Computed values

HISS gives the Ta-Zn-Ga-Al compound TaZnGaAl [I-4m2] a theoretical VBM–CBM gap of 0.00 eV.
rev-vdW-DF2 gives the Zn-Au-Cu compound Zn₂AuCu [P4/mmm] (using the Pt₂AuCu cell parameters) a theoretical VBM–CBM gap of 0.00 eV.
When In2O3 (Pbcn) is measured, a = 7.929, b = 5.482, c = 5.59 Å (powder, on the paper's own axes). When In2O3 (cubic, Ia-3) is measured, the density is 7.18 g/cm³ (298 K). DFT-r2SCAN predicts that indium sesquioxide (In₂O₃) [Pbcn] has a lattice parameter a of 7.974 Å, a lattice constant b of 5.516 Å, a lattice parameter c of 5.611 Å, a ρ of 7.471 g/cm³, a mean nearest-neighbour distance of 2.142 Å and a shortest O–neighbor distance in the first coordination shell of 2.135 Å.
DFT-r2SCAN gives the Zr-In-Ga compound ZrIn₂Ga [I4/mmm] a density of states within about 0.2 eV of the Fermi energy of 0.277 states/eV per atom and a mean magnitude of the group velocity on the Fermi surface of 7.927 10⁵ m/s.
r²SCAN+rVV10 predicts that NbTiAl [Imma] (remark: doubtful: it includes the strain energy of another functional's geometry) has an E_form of -0.18 eV per atom.
PET-OMat-S (machine-learned potential) predicts that Al₆C₃S₂Te [C2] has a volume of 16.6 Å^3/atom.
DFT-r2SCAN gives lithium rubidium molybdate (RbLiMoO₄) [I-4] an average electron effective mass of 2.33 m₀.
EAM (force field) gives the Ta-Pt-Al compound Ta₂PtAl₃ [P6₃/mmc] (remark: doubtful: it relaxed to a cell whose proportions differ from the given one's by over 8%) a G_Hill of 27.71 GPa, a Hill Young's modulus EH of 77.77 GPa, an elastic stiffness constant C11 of 174.0 GPa, an elastic stiffness constant C12 of 113.5 GPa, an elastic stiffness constant C13 of 110.5 GPa and an elastic stiffness constant C33 of 190.6 GPa.
DFT-PBEsol gives indium telluride (In₂Te) [R-3m] (pressurized to 2 GPa) a volume of 28.0 Å^3/atom.
EAM (force field) gives D03 AlCu₃ (+1% (111) biaxial strain) (remark: without LO-TO splitting) a highest phonon wavenumber at q = 0 (without LO–TO splitting) of 270 1/cm.
DFT-PBEsol gives HfZrTaCu [I4/mmm] a K0 of 141 GPa.
HSE06+BSE gives RbLiGeF6 [P312] (on the lattice of CsLiGeF6) a lowest direct exciton binding energy of 3.119 eV, a spectral position of the lowest-energy bright exciton of 6.141 eV and a refractive index at 589 nm including excitonic effects of 1.424.